{"formula": "L10 CoPt", "sg": "P4/mmm, tetragonal", "xc": "vdW-DF", "net moment [μB/atom]": 1.15, "experiment": "net moment = 1.2 μB/atom"}
{"formula": "Na3YV2O8", "sg": "P-3m1, trigonal", "xc": "PBE+U", "energy of formation [eV/atom]": -2.64}
{"formula": "LuGa3O6", "sg": "Cm, monoclinic", "xc": "MACE-MPA-0 (machine-learned potential)", "lowest optical phonon at the zone centre (negative if imaginary) [cm⁻¹]": 56.70}
{"formula": "1T-HfS2", "case": "+1% biaxial strain in the (0001) plane", "xc": "HSE06@PBE", "theoretical smallest direct gap [eV]": 2.851}
{"formula": "L12 Pt3Zn", "case": "+2% uniaxial strain along [001]", "xc": "DFT-PBE", "density of states within about 0.2 eV of the Fermi level [states/eV per atom]": 0.902, "energy relative to the unstrained cell [meV/atom]": 2.369, "uniaxial stress, positive in tension [GPa]": 2.654}
{"formula": "Sc2CS", "sg": "R3m, rhombohedral", "xc": "PET-MAD-S 1.6 (machine-learned potential)", "volume [Å³/atom]": 20.0}
{"formula": "ordered Zr0.5Ti0.5H2", "sg": "C2/m, monoclinic", "case": "-1% biaxial strain in the (001) plane", "xc": "DFT-PBE", "longest distance from Zr to its first shell of neighbours [Å]": 2.096, "strain normal to the (001) plane [%]": 1.484}
{"formula": "Pb4Sn3Te7", "sg": "C2/m, monoclinic", "case": "+1% uniaxial strain along [100]", "xc": "DFT-PBE", "longest distance from Te to its first shell of neighbours [Å]": 3.312, "mean transverse strain [%]": -0.130}
{"formula": "InGa3Se4", "sg": "P3m1", "xc": "GW (G₀W₀@PBEsol)", "theoretical smallest direct gap [eV]": 1.250}
{"formula": "AlB3N2P2", "sg": "P3m1", "case": "-1.2% biaxial strain in the (0001) plane", "xc": "r2SCAN+D3(BJ)", "density of states within about 0.2 eV of the Fermi level [states/eV per atom]": 0.153, "mean in-plane stress, positive in tension [GPa]": -8.033}
{"formula": "monoclinic CoGe", "sg": "C2/m", "xc": "DFT-PBE", "lattice constant a [Å]": 11.71, "lattice constant b [Å]": 3.759, "lattice constant c [Å]": 4.929, "density [g/cm³]": 8.161, "mean distance to the nearest neighbour [Å]": 2.397, "β of the conventional cell [°]": 99.36, "experiment": "a = 11.65, b = 3.807, c = 4.945 Å (on the paper's own axes), density = 8.24 g/cm³ (Ni3Sn4 type, pycnometric)"}
{"formula": "wurtzite InSb", "xc": "DFT-PBE", "volume [Å³/atom]": 36.5, "experiment": "InSb (F-43m): volume = 33.98 Å³/atom (diffraction)"}